[r2SCAN] Bi2GeZr6 (space group P-62m), P-62m-ordered, unlike-pair fraction 42%: energy of formation = -0.48 eV/atom
[PBEsol] AgAu2Sn4 (space group R-3m): energy of formation = -0.14 eV/atom
[PBEsol] Co3GeRuSi3 (space group R3), under biaxial strain of -1% in the (0001) plane: density of states within about 0.2 eV of the Fermi level = 0.588 states/eV per atom, spin polarisation near the Fermi level = -36.94 %, largest spin moment on one atom = 0.275 μB, energy relative to the unstrained cell = 2.707 meV/atom, mean in-plane stress, positive in tension = -3.915 GPa
[HSE06] Ga3In2N5 (space group Cm): mean distance from the N site to its 4 nearest neighbours = 2.036 Å
[PET-OMAD-S (machine-learned potential)] Ca2Sb2SeSr2 (space group I4/mmm), at p = 1 GPa: volume = 32.9 Å³/atom
[r2SCAN] AgBa6Mg (space group I4/mmm): lattice constant a = 6.075 Å, lattice constant c = 22.45 Å, density = 3.833 g/cm³, mean distance to the nearest neighbour = 3.802 Å
[optPBE-vdW] AsIn4P2Sb (space group P3m1): shear modulus (Hill average) = 22.10 GPa, Young's modulus (Hill average) = 57.29 GPa, elastic constant C11 = 77.47 GPa, elastic constant C12 = 36.29 GPa, elastic constant C13 = 24.97 GPa, elastic constant C33 = 94.65 GPa
[rVV10] RuF2I2 (space group Cmmm) (remark: not the ground state): shear modulus (Hill average) = 20.40 GPa, Young's modulus (Hill average) = 50.94 GPa, largest spin moment on one atom = 0.710 μB, Poisson's ratio (Hill average) = 0.249
[HSE06] Ba2NiPtS6 (space group Fm-3m), at p = 1 GPa: density of states within about 0.2 eV of the Fermi level = 0.656 states/eV per atom
[r2SCAN] F2HLi (space group R-3m): volume = 8.2 Å³/atom
[LDA] C4H10Se (space group P1), +1.5% biaxial strain in (010), no Poisson relaxation: hole mass (harmonic mean over directions) = 4.029 m_e
[HSE06] O4RbRe (space group I41/a), +3% biaxial strain in (100), no Poisson relaxation: calculated band gap = 5.85 eV
[r²SCAN+rVV10] Nb2ReSe8Sn (space group Cm), +0.75% axial strain in the [010] direction: volume = 22.8 Å³/atom
[PBEsol] VFe2Ni3 (space group P4/mmm): lattice constant a = 2.473 Å, lattice constant c = 10.75 Å, density = 8.557 g/cm³, mean distance to the nearest neighbour = 2.473 Å, shortest distance from Ni to its first shell of neighbours = 2.473 Å, longest distance from Ni to its first shell of neighbours = 2.542 Å
[PET-MAD-S 1.6 (machine-learned potential)] BiTe4Tl3 (space group I4/mmm): bulk modulus = 36 GPa
[PBEsol] Heusler Co2MnSi (space group Fm-3m): volume = 10.7 Å³/atom; vs measured: volume 11.09 Å³/atom (diffraction)
[TASK] O (space group Cmme): mean electron mass = 1.12 m_e
[HSE06] Ge3Nb2Si3Ti (space group C2): calculated band gap = 0.00 eV
[PBEsol] Pb3S2Se (space group C2/c): elastic Debye temperature = 221.3 K
[r2SCAN] γ-U: lattice constant a = 3.404 Å, density = 20.05 g/cm³, mean distance to the nearest neighbour = 2.948 Å; vs measured: a = 3.524 Å (γ, bcc, above 776 C), density 18060 kg/m³ (γ (bcc), stable above 774 C)
[r²SCAN-L] C14 TiCr2 (space group P63/mmc), -1.5% biaxial strain in the (10-10) plane: density of states within about 0.4 eV of the Fermi level = 0.751 states/eV per atom
[PET-MAD-S 1.6 (machine-learned potential)] TiRuSi (space group Pnma), -1% uniaxial strain along [010]: volume = 14.3 Å³/atom; vs measured: unstrained TiRuSi (Ima2): volume 14.16 Å³/atom (diffraction)
[HSE06] BeHg3S2Se2 (space group R3m): calculated smallest direct gap = 0.488 eV
[N12] Cd2OSe (space group I-42d), at 4 GPa: volume = 20.4 Å³/atom